{"formula": "Cs4Fe3AuAl3H18", "sg": "#10", "xc": "r2SCAN+rVV10", "ΔE_f [eV/atom]": -0.21}
{"formula": "Cu2Pd2O3", "sg": "#141", "case": "temperature: 900, bands: hse06, carriers: electrons, doping: 19", "xc": "AMSET without the carriers' screening of phonons (r2SCAN's bands fitted to HSE06's, with spin-orbit coupling)", "Fröhlich scattering rate for electrons in the pristine material at 900 K [per ps]": 121.5, "Seebeck coefficient calculated with AMSET at 900 K and an electron concentration of 10¹⁹ cm⁻³ [μV K⁻¹]": -567}
{"formula": "Sc2GeSe4", "sg": "#166", "xc": "DFT (r2SCAN)", "mean atomic volume [Å^3/atom]": 24.4}
{"formula": "Ba2BiCdO6(1 1 0) surface", "sg": "#225", "xc": "DFT (r2SCAN)", "work function Φ [eV]": 5.21}
{"formula": "2H-WSe2", "xc": "r2SCAN+rVV10", "ΔE_f [eV/atom]": -0.61, "expt.": "formation enthalpy -185.3 kJ/mol (298 K)"}
{"formula": "Mg4B4O", "sg": "#164", "xc": "DFT (r2SCAN)", "shear modulus [GPa]": 66, "tensile modulus [GPa]": 169}
{"formula": "Cs2Al7Sb5", "sg": "P-4m2", "xc": "hybrid DFT (HSE06)", "ΔE_f [eV/atom]": -0.21}
{"formula": "Bi8Ni8O23", "sg": "#26", "case": "temperature: 300", "xc": "Boltzmann equation in PET-OMat, on a structure that the potential relaxed and DFT didn't", "average κ_L at 300 K (MLIP, BTE) [W/(m K)]": 2.28, "largest eigenvalue of the κ_l tensor at 300 K (MLIP + BTE) [W/(m K)]": 2.49, "lattice thermal conductivity along the least conductive direction at 300 K (BTE, machine-learned potential) [W/(m K)]": 1.99, "max/min LTC anisotropy at 300 K (MLIP-BTE)": 1.25, "average lattice thermal conductivity without isotope scattering at 300 K from the Boltzmann transport equation with a machine-learned interatomic potential [W/(m K)]": 2.28, "mean ratio of phonon linewidth to phonon frequency at 300 K from the Boltzmann equation with MLIP force constants [%]": 2.13}
{"formula": "SrLaAlGeO6", "sg": "F-43m", "xc": "hybrid DFT (HSE06)", "theoretical E_g [eV]": 5.33}
{"formula": "Sr2GaGeO6", "sg": "#225", "xc": "r2SCAN+rVV10", "mean atomic volume [Å^3/atom]": 11.4}
{"formula": "ReAlSi", "sg": "#107", "xc": "r2SCAN+rVV10", "D_calc [g/cc]": 9.97, "crystal binding energy relative to isolated atoms [eV/atom]": 6.03}
{"formula": "Hf4Ni4Ga2SbAs", "sg": "Pm", "xc": "DFT (r2SCAN)", "D_calc [g/cc]": 11.24, "energy relative to competing phases [meV per atom]": 105, "crystal binding energy relative to isolated atoms [eV/atom]": 5.25, "total density of states (TDOS) at E_F [per eV per atom]": 0.26}
{"formula": "Zr3TiN4", "sg": "I4/mmm", "case": "spin-orbit: if heavy", "xc": "isotropic Eliashberg theory in r2SCAN", "isotropic Eliashberg T_c [K]": 17.0}
{"formula": "Hf2C", "sg": "#166", "xc": "DFT (r2SCAN)", "theoretical E_g [eV]": 0.00}
{"formula": "Zr4C3O", "sg": "#221", "case": "spin-orbit: if heavy", "xc": "phonons alone in r2SCAN, at 300 K", "phonon-limited electrical resistivity at 300 K [micro-ohm cm]": 20.36, "r2SCAN electron mean free path at 300 K, including any spin-orbit correction [nm]": 7.6}
{"formula": "ScZrFe4", "sg": "#216", "xc": "DFT (r2SCAN)", "D_calc [g/cc]": 6.76, "energy relative to competing phases [meV per atom]": -11, "crystal binding energy relative to isolated atoms [eV/atom]": 4.94, "total density of states (TDOS) at E_F [per eV per atom]": 0.34}
{"formula": "V2CoNi4", "sg": "#12", "xc": "DFT (r2SCAN)", "ΔE_f [eV/atom]": -0.18}
{"formula": "Ge4Se3S", "sg": "#160", "case": "temperature: 600, bands: hse06, carriers: holes, doping: 19", "xc": "r2SCAN's bands fitted to HSE06's (with spin-orbit coupling)", "input bandgap (HSE06+SOC) [eV]": 0.27}
{"formula": "Ca2RhVO6", "sg": "#14", "xc": "r2SCAN+U", "theoretical E_g [eV]": 0.63}
{"formula": "In3AlTi2Se10", "sg": "Cm", "xc": "r2SCAN+rVV10", "theoretical E_g [eV]": 0.84}
{"formula": "GeSe2", "sg": "Ibam", "xc": "r2SCAN+D4", "theoretical E_g [eV]": 1.25, "expt.": "GeSe2 (amorphous): optical gap 2.2 eV (optical absorption)"}
{"formula": "Bi2O2S", "sg": "Pnnm", "xc": "r2SCAN+rVV10", "B_0 [GPa]": 67}
{"formula": "CuPd4O5", "sg": "#40", "case": "temperature: 300", "xc": "Boltzmann equation in PET-MAD, on a structure that the potential relaxed and DFT didn't", "average κ_L at 300 K (MLIP, BTE) [W/(m K)]": 33.46, "largest eigenvalue of the κ_l tensor at 300 K (MLIP + BTE) [W/(m K)]": 36.54, "lattice thermal conductivity along the least conductive direction at 300 K (BTE, machine-learned potential) [W/(m K)]": 30.09, "max/min LTC anisotropy at 300 K (MLIP-BTE)": 1.21, "average lattice thermal conductivity without isotope scattering at 300 K from the Boltzmann transport equation with a machine-learned interatomic potential [W/(m K)]": 35.46, "mean ratio of phonon linewidth to phonon frequency at 300 K from the Boltzmann equation with MLIP force constants [%]": 0.61}
{"formula": "LuI3", "sg": "R-3c", "xc": "DFT (r2SCAN)", "mean atomic volume [Å^3/atom]": 40.4}